Within GW (G₀W₀@PBE), monoclinic HfSSe (P2<sub>1</sub>/m, #11) (under uniaxial strain of +1.6% in the [001] direction) is found to have a calculated band-gap energy of 1.32 eV.

trigonal ordered In<sub>0.75</sub>Ga<sub>0.25</sub>N (P3m1, #156) (+1% (0001) biaxial strain) was studied in GGA-PBEsol, where its out-of-plane strain ε<sub>⊥</sub> for the (0001) orientation equals -0.697 %.

trigonal ordered Sn<sub>0.25</sub>Ge<sub>0.75</sub> (P-3m1, #164) (+1.5% (0001) biaxial strain) was studied in HSE (remark: doubtful: the step to a band edge, which was taken from another method's bands, may not hold here), where its calculated band-gap energy equals 0.00 eV.

rhombohedral ScLuO<sub>3</sub> (R32, #155) was studied in r²SCAN (remark: doubtful), where its electron effective mass m* equals 3.56 m_0.

Within GGA-PBEsol, rocksalt PbTe (Fm-3m, #225) (external pressure of 1.5 GPa) is found to have an optical birefringence (extraordinary minus ordinary) of 0.000.

Within LDA, monoclinic ordered Sn<sub>0.4</sub>Si<sub>0.6</sub> (Cm, #8) (+1% (001) biaxial strain) is found to have a calculated lowest direct bandgap of 0.274 eV.

Within PBE0@PBE, tetragonal ordered ZnS<sub>0.5</sub>Se<sub>0.5</sub> (P-4m2, #115) (under uniaxial strain of +1.2% in the [001] direction) is found to have a calculated lowest direct bandgap of 3.219 eV.

Within HSE06@PBE, orthorhombic ordered Mg<sub>0.25</sub>Cd<sub>0.5</sub>Zn<sub>0.25</sub>Se (Amm2, #38) (-3.6% uniaxial deformation along [100], cell otherwise fixed) is found to have a calculated band-gap energy of 1.96 eV.

Within MACE-MPA-0 (machine-learned potential), trigonal ordered Zn<sub>0.5</sub>Hg<sub>0.5</sub>Se<sub>0.5</sub>Te<sub>0.5</sub> (P3m1, #156) is found to have a single-crystal elastic constant C44 of 13.50 GPa, a polycrystalline Poisson's ratio ν (Hill average) of 0.340, a longitudinal sound velocity v<sub>l</sub> (polycrystalline) of 3.067 km/s, a transverse sound velocity v<sub>t</sub> of the polycrystalline aggregate of 1.509 km/s and a θ<sub>D</sub> from the mean sound velocity of 162.0 K.

Within r²SCAN+rVV10, hexagonal GaS (P6<sub>3</sub>mc, #186) (shear strain of +1.12% between the [1-100] and [11-20] directions) is found to have a calculated band-gap energy of 1.75 eV. In experiments on unstrained GaS (phase not stated), the band gap is 2.5 eV (indirect, bulk).

Within HSE, trigonal Ba<sub>2</sub>CaPb<sub>3</sub>O<sub>9</sub> (P-3m1, #164) is found to have a calculated band-gap energy of 0.00 eV.

trigonal CuGaS<sub>2</sub> (P3m1, #156) (biaxially strained by -3% in the (0001) plane, cell otherwise fixed) was studied in GGA-PBEsol (remark: doubtful), where its average nearest-neighbour interatomic distance equals 2.189 Å, its shortest S–neighbor distance in the first coordination shell equals 2.173 Å and its maximum first-shell bond length around sulfur equals 2.336 Å.

monoclinic GaAl<sub>5</sub>P<sub>2</sub>Sb<sub>4</sub> (Cm, #8) (under uniaxial strain of +1.5% in the [010] direction) was studied in GGA-PBEsol, where its m<sub>h</sub>* (harmonic average over directions) equals 0.234 m_0, its energy relative to the unstrained structure equals 1.579 meV atom⁻¹ and its uniaxial tensile stress (negative in compression) equals 1.308 GPa.

Within SevenNet-l3i5 (machine-learned potential), trigonal In<sub>3</sub>NPAs (P3m1, #156) (remark: without LO-TO splitting) is found to have a highest-frequency Γ mode without LO–TO splitting of 472 cm^-1.

Within MACE-MPA-0 (machine-learned potential), stannite-type Cu<sub>2</sub>ZnSnS<sub>4</sub> is found to have a mean atomic volume of 20.4 Å³ per atom. As measured, Cu2ZnSnS4 (I-4) has a volume of 20.02 Å³/atom (293 K, diffraction).

Within GGA-PBE, monoclinic La<sub>4</sub>FeSb<sub>9</sub> (C2/m, #12) is found to have a magnetic moment of 0.00 Bohr magnetons per atom.

tetragonal Rb<sub>2</sub>PbSnI<sub>6</sub> (P4/mmm, #123) was studied in GGA-PBE, where its mean atomic volume equals 50.9 Å³ per atom.

Within r²SCAN, monoclinic W<sub>2</sub>MoGeSi<sub>5</sub> (Cm, #8) (+1% (100) biaxial strain) is found to have a calculated band-gap energy of 0.00 eV.

Within PBE+U, Ba6IrMn5O18 (P3m1) is found to have a largest single-site spin moment (m<sub>max</sub>) of 3.990 Bohr magnetons.

A two-dimensional (2D) nanosheet of Sb<sub>2</sub>AsPSe<sub>8</sub> was studied in r²SCAN+D4, where its m<sub>h</sub>* (harmonic average over directions) equals 0.154 m_0.

Within GGA-PBE, MnCoNi2 (Pmmm) (-0.75% uniaxial strain along [010]) is found to have an electronic DOS in a window of about ±0.2 eV centered on the Fermi energy of 0.914 states/eV per atom, an average Fermi velocity of 2.662 10⁵ m/s, a spin polarization near the Fermi level of -26.17 %, a largest single-site spin moment (m<sub>max</sub>) of 3.199 Bohr magnetons, an energy relative to the unstrained structure of 0.279 meV atom⁻¹ and a uniaxial tensile stress (negative in compression) of -1.169 GPa.

SnSi3 (R3m) (-1.5% biaxial strain in the (0001) plane) was studied in LDA, where its calculated band-gap energy equals 0.00 eV.

tetragonal ordered Mg<sub>0.5</sub>Cd<sub>0.5</sub>Te (P-4m2, #115) (under uniaxial strain of +1.2% in the [001] direction) was studied in GGA-PBEsol, where its average strain perpendicular to the loading direction equals -0.474 %.

tetragonal BaPbZrNbO<sub>6</sub> (P4<sub>2</sub>/mmc, #131) was studied in GGA-PBE, where its electronic DOS in a window of about ±0.4 eV centered on the Fermi energy equals 0.267 states/eV per atom.

Within optB88-vdW, rock-salt TiN (Fm-3m) (+0.75% biaxial strain in the (001) plane) is found to have an electronic DOS in a window of about ±0.2 eV centered on the Fermi energy of 0.444 states/eV per atom, an average Fermi velocity of 6.719 10⁵ m/s, an energy relative to the unstrained structure of 2.073 meV atom⁻¹ and a mean in-plane stress σ<sub>∥</sub> (positive = tensile) of 4.634 GPa.

Within GGA-PBEsol, monoclinic Al2GaYN4 (Pm) (fixed InGaAl2N4 cell) is found to have an ε<sub>s</sub> of 10.5.

TaVW2 (Pmmm) was studied in GGA-PBEsol, where its transverse sound velocity v<sub>t</sub> of the polycrystalline aggregate equals 2.282 km/s and its θ<sub>D</sub> from the mean sound velocity equals 306.7 K.

Within PET-OMat-S (machine-learned potential), B20 RuGe (P2<sub>1</sub>3, #198) (-3% (001) biaxial strain) is found to have a mean atomic volume of 14.3 Å³ per atom.

orthorhombic ordered Ge<sub>0.25</sub>Si<sub>0.75</sub>O<sub>2</sub> (Cmmm, #65) (biaxially strained by +2.4% in the (001) plane, cell otherwise fixed) was studied in GGA-PBEsol, where its m<sub>h</sub>* (harmonic average over directions) equals 1.329 m_0, its energy relative to the unstrained structure equals 14.66 meV atom⁻¹ and its mean in-plane stress σ<sub>∥</sub> (positive = tensile) equals 11.58 GPa.

rhombohedral ZnSiN<sub>2</sub> (R-3m, #166) was studied in PET-OMAD-S+D3(BJ) (machine-learned potential), where its lowest zone-centre optic mode frequency (negative when imaginary) equals 105.3 cm^-1.

Within LDA, wurtzite GaSb (remark: without LO-TO splitting) is found to have a highest-frequency Γ mode without LO–TO splitting of 229 cm^-1. Experiment gives GaSb (F-43m) a highest zone-centre phonon of 226 cm⁻¹ (by Raman scattering, on a bulk sample).

HfZrO4 (Cmmm) (-3% biaxial strain in the (001) plane, other dimensions held) was studied in GGA-PBEsol, where its lowest zone-centre optic mode frequency (negative when imaginary) equals -72.81 cm^-1, its average ε<sub>∞</sub> equals 4.960 and its polarization-averaged long-wavelength refractive index equals 2.227.